Computed values

## BiLuC3N6 [#146]
DFT (PBEsol) results
mean electron effective mass: 1.18 m_e

## Ti2Co3Ag2 [R3m]
EAM (force field) results
lowest optical phonon at the zone centre (negative if imaginary): 47.76 cm⁻¹

## LaLi5 [F-43m]
hybrid DFT (HSE06) results
longitudinal speed of sound in a polycrystal: 3.761 km/s
transverse speed of sound in a polycrystal: 2.045 km/s
elastic Debye temperature: 237.8 K

## PdSiS [#29]
MACE-MPA-0 (machine-learned potential) results
lowest optical phonon at the zone centre (negative if imaginary): 84.15 cm⁻¹

## BiTiBaNaO6 [#216], (001) plane strained biaxially by -1%
SCAN+rVV10 results
energy relative to the unstrained cell: 3.346 meV/atom
mean in-plane stress, positive in tension: -3.689 GPa

## CoIrLu2 [#123], pressure: 10 GPa
r2SCAN+SOC results
net magnetic moment: 0.14 μB/atom

## C26H34N4 [#2], pressure: 2 GPa
HSE06+D3 results
volume: 7.2 Å³/atom
experimental value: C26H34N4 (P-1) at ambient pressure: volume = 8.30 Å³/atom (173 K, diffraction)

## In2ZnMg [#166]
hybrid DFT (HSE06) results
formation energy: 0.00 eV/atom